tetragonal barium titanate [P4mm, #99], at a pressure of 2 GPa by PBEsol+U (remark: doubtful) => average volume per atom 13 Å³ per atom [experimental value: BaTiO3 (P4mm) at ambient pressure: volume = 12.81 Å³/atom (298 K, diffraction)]
monoclinic NiPd2PtSi4 [Pm, #6] by DFT-PBEsol => shortest Ni–neighbor distance in the first coordination shell 2.346 Å, largest Ni–ligand distance in the first coordination shell 2.824 Å
PdMg2Zn [P4/mmm] by MACE-MPA-0 (machine-learned potential) => compression modulus 66 GPa
D022 ZrAl3 [I4/mmm] by PET-OMAD-S (machine-learned potential) => average volume per atom 17 Å³ per atom
monoclinic As2P5I3 [Cm, #8], at a pressure of 8 GPa by PBE+D3(BJ) => lattice parameter a 13.11 Å, unit-cell edge length b 3.387 Å, lattice constant c 10.01 Å, density ρ 5.567 g cm⁻³, average nearest-neighbor distance ⟨dNN⟩ 2.456 Å, shortest P–neighbor distance in the first coordination shell 2.191 Å
hcp iridium [P63/mmc, #194], (0001)-plane biaxial strain: -1% by PET-MAD-S 1.6 (machine-learned potential) => average volume per atom 14 Å³ per atom [experimental value: unstrained Ir (Fm-3m): volume = 14.15 Å³/atom (diffraction)]
zinc blende aluminum phosphide [F-43m, #216], uniaxial ε_[110] = +3.6%, ε⊥ = 0 by DFT-PBE (remark: without LO-TO splitting) => highest-frequency Γ mode without LO–TO splitting 418 cm⁻¹ [experimental value: unstrained AlP (zincblende, F-43m): zone-centre TO phonon = 439.4 cm⁻¹ (single crystal)]
B82 InNi2, at a pressure of 6 GPa by DFT-r2SCAN => volume change -3.478 %
MnNi3Ge2O8 [Pmc21] by DFT-r2SCAN => magnetic moment per atom 0.0 μB/atom
rhombohedral ordered In0.5Ga0.5P0.5As0.5 [R3m, #160], (0001)-plane biaxial strain: +0.5% by r2SCAN+D3(BJ) => average volume per atom 24 Å³ per atom
orthorhombic CrCuK4S4 [I222, #23], (001)-plane biaxial strain: -1% by DFT (LDA) => magnetic moment per atom 0.3 μB/atom
hexagonal GaTlSSe [P-6m2, #187], +2% uniaxial deformation along [1-100] by PET-OMAD-S+D3(BJ) (machine-learned potential) => average volume per atom 24 Å³ per atom
gallium arsenide, (110)-plane biaxial strain: +0.75% by PBE0 => calculated electronic band gap 1.3 eV [experimental value: unstrained GaAs (cubic, F-43m): band gap = 1.42 eV (direct)]
t-selenium by DFT-PBE => elastic stiffness c33 72.72 GPa, elastic stiffness c44 13.84 GPa, VRH Poisson's ratio 0.224 [experimental value: C33 = 76.1 GPa (trigonal, single crystal, 298 K), C44 = 18.3 GPa (at room temperature, on a single crystal), Poisson's ratio = 0.27 (from measured elastic constants, ultrasonic)]
In3NP2 [Pm], -1.6% biaxial strain in the (001) plane by DFT-r2SCAN => (001) out-of-plane strain 0.956 %
triclinic Sr5Sb3O12 [P-1, #2], -1.6% uniaxial deformation along [010] by DFT-PBE => DOS near EF (about ±0.4 eV) 0.094 states/eV per atom, energy relative to the unstrained structure 1.603 meV/atom, σ (uniaxial, tension positive) -2.045 GPa